crystal & space group & system & method & theoretical energy gap [eV] & experimental value \\
\hline
orthorhombic AlB$_{7}$N$_{8}$ & No. 35 & - & GFN1-xTB (tight binding) & 2.31 & - \\
Li3N & P6/mmm & +1% biaxial strain in the (0001) plane & GW (G0W0@PBE) & 1.77 & unstrained Li3N (hexagonal alpha-Li3N, P6/mmm): band gap = 2.18 eV (single crystal, optical measurement) \\
cubic Cs$_{2}$AuGaCl$_{6}$ & No. 225 & at the lattice parameters of Rb$_{2}$AuGaCl$_{6}$ & HSE03 & 0.21 & - \\
antifluorite Li$_{2}$Te & No. 225 & [001] axis strained by -4.5%, remaining dimensions unchanged & GW (G0W0@PBE) & 3.49 & - \\
Cd3S2Se & P3m1 & - & PBE0@PBE & 2.19 & - \\
WN & P63mc & -2.4% biaxial strain in the (10-10) plane & PBE & 0.00 & - \\
In3Sc5N8 & P3m1 & on the lattice of In3Ga5N8 & HSE06 & 2.33 & - \\
monoclinic LiNbO$_{3}$ & No. 12 & - & PBEsol & 3.61 & LiNbO3 (R3c): optical gap = 3.91 eV (UV absorption edge at an absorption coefficient of 20 cm-1) \\